DFT results

Within Tersoff (force field), 6H-SiC (space group P63mc) (+1.5% biaxial strain in the (0001) plane) is found to have an average volume per atom of 10.0 A^3/atom. Experiment gives unstrained SiC (6-layer polytype, P63mc) a volume of 10.36 Å³/atom (diffraction). CoNi2Al (space group R-3m) was studied in EAM (force field) (remark: doubtful: it relaxed to a cell whose proportions differ from the given one's by over 8%), where its average volume per atom equals 12.1 A^3/atom. In2O3 (space group Pbcn) (-2.4% uniaxial strain along [001]) was studied in CHGNet 0.3.0+D3(BJ) (machine-learned potential), where its average volume per atom equals 12.5 A^3/atom. Experiment gives unstrained In2O3 (R-3c) a volume of 12.61 Å³/atom (diffraction). Within PET-OMat-S (machine-learned potential), Nb4AlN5 (space group C2/m) is found to have an average volume per atom of 10.5 A^3/atom. Within PBE, Mn3FeAs4 (space group Pm) is found to have an average volume per atom of 14.1 A^3/atom. Within rigid-ion Morse (force field), ZrGeO4 (space group Pmn2_1) is found to have an average volume per atom of 11.1 A^3/atom. Measurements on ZrGeO4 (I41/a) find a volume of 10.41 Å³/atom (diffraction). Within PBE, PtNi3Si4 (space group Cmc2_1) is found to have an average volume per atom of 13.1 A^3/atom. Within PBEsol, Ba2ScNbO6 (space group P4/mmm) is found to have an average volume per atom of 13.8 A^3/atom. InGaSeTe (space group R3m) (-3% biaxial strain in the (0001) plane) was studied in PBE+D3(BJ), where its average volume per atom equals 28.5 A^3/atom. Within PBE, SrPbTi2O6 (space group Fm-3m) is found to have an average volume per atom of 12.4 A^3/atom. Ti (space group P6/mmm) was studied in PBE, where its average volume per atom equals 17.1 A^3/atom. In experiments on Ti (P63/mmc), the volume is 17.66 Å³/atom (diffraction). Cr2Nb2C3Si (space group P3m1) (+1% biaxial strain in the (0001) plane) was studied in LDA, where its average volume per atom equals 10.7 A^3/atom. Al2PAs (space group Cm) (+1% uniaxial strain along [100]) was studied in PBE, where its average volume per atom equals 22.6 A^3/atom. Within rev-vdW-DF2, HfTiNb2Si4 (space group Pmmm) is found to have an average volume per atom of 16.1 A^3/atom. Within PET-OMat-S+D3(BJ) (machine-learned potential), In2ScN3 (space group Cmc2_1) is found to have an average volume per atom of 15.2 A^3/atom. Within RPBE, hexagonal-diamond Ge is found to have an average volume per atom of 24.6 A^3/atom. In the lab, Ge (Fd-3m) shows a volume of 22.63 Å³/atom (diffraction). Ruddlesden–Popper Sr3Ru2O7 (space group I4/mmm) (-2.25% biaxial strain in the (100) plane) was studied in PET-OMat-S (machine-learned potential), where its average volume per atom equals 13.1 A^3/atom. In the lab, unstrained Sr3Ru2O7 (I4/mmm) shows a volume of 12.96 Å³/atom (diffraction). HfTi2NbN4 (space group Pmm2) (at 3 GPa) was studied in MACE-MPA-0 (machine-learned potential), where its average volume per atom equals 10.4 A^3/atom. Within PBEsol, InLiS (space group C2/m) is found to have an average volume per atom of 24.6 A^3/atom. ZrSiC2 (space group P6_3mc) was studied in PET-OMAD-S+D3(BJ) (machine-learned potential), where its average volume per atom equals 12.9 A^3/atom. Within r²SCAN, Hf3TaTi2N6 (space group C2/m) is found to have an average volume per atom of 10.8 A^3/atom. Within MEAM (force field), Ni3Al4 (space group C2/m) (remark: doubtful: it relaxed to a cell whose proportions differ from the given one's by over 8%) is found to have an average volume per atom of 14.0 A^3/atom. InAlSe3 (space group C2/m) (+1.5% uniaxial strain along [100]) was studied in SevenNet-0 (machine-learned potential), where its average volume per atom equals 25.1 A^3/atom. Within PBEsol, SnGe2O6 (space group C2/c) (+0.5% biaxial strain in the (001) plane) is found to have an average volume per atom of 13.5 A^3/atom.